How well do first-principles methods describe CePd2Ga3 (P6/mmm)?

### Volume
| source | value | notes |
|---|---|---|
| expt. | 17.88 Å³/atom | diffraction |
| r²SCAN+rVV10 | 17.69 Å³/atom | calculated |
| r2SCAN meta-GGA | 17.94 Å³/atom | calculated |